At the HSE06+D3 level, C12H7O3F [P-1] shows a calculated direct band gap of 3.76 eV, a ρ of 1.58 g cm⁻³ and a formation energy with respect to competing phases of 282 meV/atom.
At the HSE06 level, chalcopyrite copper aluminum diselenide [I-42d, #122] shows a calculated direct band gap of 2.28 eV, a ρ of 4.70 g cm⁻³ and a formation energy with respect to competing phases of -77 meV/atom. Experimentally, it has a band gap of 2.67 eV (chalcopyrite, 298 K) and a density of 4.7 g/cm³ (chalcopyrite).
At the HSE06 level, orthorhombic P4ON6 [Pnnm, #58] shows a calculated direct band gap of 6.36 eV, a ρ of 2.60 g cm⁻³ and a formation energy with respect to competing phases of -7 meV/atom.
According to HSE06, α-magnesium sulfate has a calculated direct band gap of 7.87 eV.
At the HSE06 level, monoclinic Mg3Te2Se [Cc, #9] shows a calculated direct band gap of 3.20 eV and a calculated energy gap including spin-orbit interaction of 2.98 eV.
At the HSE06 level, monoclinic RbCrV2O7 [P2/c, #13] shows a calculated direct band gap of 3.22 eV.
At the HSE06 level, tetragonal ZnBeTe2 [P-4m2, #115] shows a calculated direct band gap of 2.81 eV.
According to HSE06, monoclinic ordered Ga0.75Al0.25N [Pm, #6] has a calculated direct band gap of 3.72 eV and a calculated energy gap including spin-orbit interaction of 3.72 eV. Experiment gives Ga0.75Al0.25N (alloy) an optical gap of 4.2 eV (film, nanostructure, 10 K, approximate absorption edge, waveguide layer in GaN quantum dot heterostructure, photoluminescence excitation). Experiment gives Ga0.75Al0.25N (alloy, P63mc) a band gap of 3.95 eV (film, 106 nm, 300 K, spectroscopic ellipsometry).